Compound & Space group & Case & Method & Remark & Result & measured \\
\hline
In₃Al₂As₅ & R3m, rhombohedral & (112̄0)-oriented surface, d_slab = 8.4 Å & DFT-r2SCAN & - & avg. NN distance r_NN 2.527 Å; geometric slab thickness excluding atomic radii 7.136 Å; minimum atomic pair distance r_min 2.413 Å & - \\
Zr₂GeSiO₈ & I4̄, tetragonal & Bi on the Zr site (site 1 of 2), sublattice concentration 1/4 & DFT-PBE & - & unit cell dimension a 4.882 Å; length of lattice vector c 10.86 Å; mean distance between the dopant and its 8 nearest neighbours 2.356 Å; per-atom volume change ΔV/V_0 3.471 % & - \\
CrAlO2Cl2 & Pmm2 & sheet, 2 layers & rev-vdW-DF2 & - & maximum local spin moment 2.809 Bohr magnetons & - \\
CdI2-type platinum diselenide & - & free-standing 2D crystal, 4-layer & PBE+D3(BJ) & - & avg. NN distance r_NN 2.522 Å; thickness between the outermost atoms 17.24 Å; avg. interlayer spacing 4.881 Å & - \\
HfZrN₂ & P4/mmm, tetragonal & - & DFT-PBE & - & formation enthalpy -1.7 eV per atom & - \\
In₃AsSb₂ & Imm2, orthorhombic & (010)-oriented surface, d_slab = 20.3 Å & DFT-PBE & - & ionization potential (IP) 4.5 eV & - \\
CsBC7 & Amm2 & - & DFT-PBEsol & - & formation enthalpy -0.1 eV per atom & - \\
bcc molybdenum & - & (001)-oriented surface, d_slab = 4.7 Å & DFT-PBE & - & surface formation energy 3.4 J/m2 & Mo (Im-3m): mean surface energy 2.6 J/m² \\
In₂Ga₄P₃As₃ & Cm, monoclinic & - & DFT-PBE & - & computed VBM–CBM gap 0.2 eV & - \\
Chevrel-phase Mo₆TlSe₈ & - & - & DFT (LDA) & - & density of states within about 0.4 eV of the Fermi energy 0.517 states/eV per atom & - \\
wurtzite SiGe & P63mc & (10-10) surface, 13.6 Å film, hydrogen-capped & DFT-PBEsol & - & computed smallest direct gap 0.612 eV & - \\
Li & Fm-3m & (001) surface, 10.8 Å film & WC & - & density of states within about 0.2 eV of the Fermi energy 0.496 states/eV per atom & - \\
Hf₃ZrAl₁₂ & Amm2, orthorhombic & - & DFT-r2SCAN & - & average distance between Hf and its 12 nearest neighbours 2.884 Å & - \\
monoclinic lithium zirconate & C2/c, monoclinic & - & SCAN & - & computed VBM–CBM gap 4.5 eV & smallest direct gap 5.5 eV (powder, UV-vis diffuse reflectance) \\
double perovskite Cs2AgInF6 & Fm-3m & O substituting for F, 8.33% O & vdW-DF2 & - & net magnetic moment of the simulation cell (spin only) 1 Bohr magnetons; maximum local spin moment 0.443 Bohr magnetons & - \\
InGaAl₂P₄ & P4̄m2, tetragonal & Bi on the P site (next to 2 Al and 2 Ga), 6.25% Bi doping & PBE0@PBE & - & computed largest energy gap near the Fermi level 2.365 eV; computed E_gap (HOMO-LUMO) 2.365 eV & - \\
W2MoCrN4 & Cm & - & DFT-PBEsol & - & formation enthalpy -0.5 eV per atom & - \\
Bi₂Sb₄Te₉ & P1, triclinic & neutral Te vacancy defect (site 6 of 9), relative to the pure elements, supercell of 30 atoms & DFT (LDA) & doubtful: it includes the strain energy of another functional's geometry & E_form 2.0 eV & - \\
Zr₂MoWO₁₀ & Cm, monoclinic & - & DFT-PBEsol & doubtful: the cell and its end members may not have kept one structure & formation energy referenced to the Pm phases of ZrMoO₅ and ZrWO₅ 1.071 meV/atom & - \\
ZrO2 & P42/nmc & (101) surface, 8.8 Å film & DFT-r2SCAN & - & surface formation energy 1.3 J/m2 & ZrO2 (tetragonal, P42/nmc): mean surface energy 0.9 J/m² (nanostructure, surface enthalpy, nanocrystalline samples, area from XRD crystallite size, oxide melt solution calorimetry) \\
GaAl₄As₄Sb & R3m, rhombohedral & - & DFT-PBE & doubtful: it includes the strain energy of another functional's geometry & formation enthalpy -0.4 eV per atom & - \\
Ti₃Ta₂Ru₅ & P2/m, monoclinic & - & DFT-PBEsol & - & computed VBM–CBM gap 0.0 eV & - \\
Mg₃Zn₂O₅ & C2/m, monoclinic & - & DFT-PBEsol & - & formation enthalpy -2.2 eV per atom & - \\
Cd₂AsCl & P3m1, trigonal & (112̄0)-oriented surface, d_slab = 8.9 Å & DFT-HSE06 & - & computed VBM–CBM gap 1.4 eV & - \\
C40 vanadium disilicide & - & (0001)-oriented surface, d_slab = 6.3 Å & DFT-PBEsol & - & surface formation energy 2.4 J/m2 & - \\
MnHfO₃ & R3c, rhombohedral & neutral O vacancy defect, 40-atom host supercell & WC & - & net magnetic moment of the simulation cell (spin only) 0.000 Bohr magnetons; maximum local spin moment 4.277 Bohr magnetons & - \\
BeCdSn₂P₄ & I4̄, tetragonal & - & RPBE & - & conduction-band effective mass 0.10 m₀ & - \\
Ga₂AlAs₃ & P1, triclinic & Ge on the Al site (site 1 of 2), sublattice concentration 1/4 & DFT-PBEsol & - & unit cell dimension a 4.051 Å; b 6.994 Å; length of lattice vector c 10.68 Å; mean distance between the dopant and its 4 nearest neighbours 2.501 Å; per-atom volume change ΔV/V_0 1.294 % & - \\
In₂SeS & R3m, rhombohedral & free-standing 2D crystal, 4-layer & PBE+rVV10L & doubtful & ionization potential (IP) 5.3 eV & - \\
Cu₃Ni & Pm3̄m, cubic & (111)-oriented surface, d_slab = 4.1 Å & DFT-PBEsol & - & surface formation energy 1.8 J/m2 & - \\
zinc-blende ZnSe & F4̄3m, cubic & (110)-oriented surface, d_slab = 9.8 Å & DFT-PBE & doubtful: it includes the strain energy of another functional's geometry & surface formation energy 0.3 J/m2 & surface energy 0.6 J/m² ((110) face, fracture energy, fracture experiments) \\
CsNiCl3 & P63/mmc & - & DFT-r2SCAN & - & maximum local spin moment 1.601 Bohr magnetons & ordered moment 1.1 μB (for Ni, neutron diffraction) \\